| crystal | space group | system | method | remark | result | measured |
|---|---|---|---|---|---|---|
| tetragonal Y₂Fe₂O₃S₃ | P4̄m2 | - | GGA-PBEsol | - | lattice constant a 3.624 Å; lattice constant c 11.31 Å; density 4.849 g/cm³; mean distance to the nearest neighbour 2.134 Å | - |
| monoclinic TaNb₂VC₂ | Cm | [100] axis strained uniaxially by +1.2% | r²SCAN | - | lattice constant a 11.17 Å; lattice constant b 3.072 Å; lattice constant c 5.308 Å; density 9.169 g/cm³; mean distance to the nearest neighbour 2.124 Å; shortest distance from Ta to its first shell of neighbours 2.152 Å | - |
| orthorhombic Co₃Cu₃Sn₂ | Pmm2 | - | GGA-PBEsol | - | lattice constant a 4.239 Å; lattice constant b 5.316 Å; lattice constant c 4.594 Å; density 9.700 g/cm³; mean distance to the nearest neighbour 2.531 Å; shortest distance from Cu to its first shell of neighbours 2.470 Å | - |
| Mg2GaIn3O8 | R-3m | - | MACE-MPA-0 (machine-learned potential) | - | bulk modulus 131 GPa | - |
| trigonal WZr₇N₈ | P3̄m1 | - | PET-OMat-S (machine-learned potential) | - | bulk modulus 236 GPa | - |
| rhombohedral Ba₂Zr₂Ti₃O₁₂ | R3̄ | - | GGA-PBEsol | - | formation energy -3.23 eV per atom | - |
| orthorhombic Ti₂N₂O | Cmc2₁ | - | HSE03 | - | calculated band gap 2.97 eV | - |
| monoclinic SnMgSiGeN₄ | Cm | biaxial ε∥ = +1%, (001) plane | PET-OMAD-S (machine-learned potential) | - | energy relative to the unstrained cell 2.050 meV/atom; mean in-plane stress, positive in tension 2.426 GPa | - |
| tetragonal HfNbO₄ | P4̄m2 | [100] axis strained uniaxially by +1.5% | GGA-PBEsol | - | lattice constant c 5.030 Å; density 8.761 g/cm³; mean distance to the nearest neighbour 2.048 Å; shortest distance from Hf to its first shell of neighbours 2.054 Å; longest distance from Hf to its first shell of neighbours 2.070 Å; mean transverse strain -0.464 % | - |
| tetragonal PbSnZr₂O₆ | P4/mmm | - | SevenNet-l3i5 (machine-learned potential) | - | lowest optical phonon at the zone centre (negative if imaginary) -164.3 cm⁻¹ | - |
| orthorhombic Fe₂CoPt₃Ni₂ | Pmmm | - | LAK | - | density of states within about 0.2 eV of the Fermi level 0.336 states/eV per atom; spin polarisation near the Fermi level -21.74 %; largest spin moment on one atom 3.367 μB | - |
| Na5LiS6 | Amm2 | -2.25% biaxial strain in the (001) plane | r²SCAN | - | calculated band gap 0.97 eV | - |
| orthorhombic ZrSi₂O₆ | C222 | - | PET-OMAD-S (machine-learned potential) | - | volume 17.1 Å³ per atom | - |
| orthorhombic ScTaO₄ | Cmc2₁ | - | GGA-PBEsol | doubtful | electron effective mass 2.04 electron masses | - |
| tetragonal BiCuSeO | P4/nmm | - | mBJ | - | calculated band gap 0.78 eV | band gap 0.8 eV (tetragonal ZrCuSiAs type, powder, 300 K, UV-Vis diffuse reflectance) |
| hexagonal MgZnSe₂ | P6₃mc | - | GGA-PBE | - | lattice constant a 4.148 Å; lattice constant c 13.56 Å; density 4.071 g/cm³; mean distance to the nearest neighbour 2.512 Å | - |
| rhombohedral PbMgSeTe | R3m | - | GGA-PBE | - | electron effective mass 0.23 electron masses | - |
| CoNi2Al2 | Imm2 | - | GGA-PBE | - | formation energy -0.24 eV per atom | - |
| orthorhombic NaLuTi₂O₆ | Amm2 | external pressure of 5 GPa | GGA-PBE | - | volume 11.4 Å³ per atom | - |
| orthorhombic Fe₃PtNi₈ | Pmmm | - | EAM (force field) | - | bulk modulus 169 GPa | - |
| rocksalt CsCl | - | - | GW (G0W0 from PBE) | - | calculated band gap 7.48 eV | CsCl (Pm-3m): band gap 8.3 eV |
| orthorhombic HfSn₃O₈ | Pmmm | biaxial ε∥ = +1.5%, (010) plane | GGA-PBEsol | - | static dielectric constant 15.7 | - |
| ZrS2 | - | sheet, on the lattice of SnS2 | GGA-PBE | - | mean distance to the nearest neighbour 2.574 Å; height between the outermost atoms 2.882 Å; mean distance from the Zr site to its 6 nearest neighbours 2.574 Å | - |
| cubic Cs₂InAlH₆ | Fm3̄m | - | GGA-PBEsol | - | formation energy -0.14 eV per atom | - |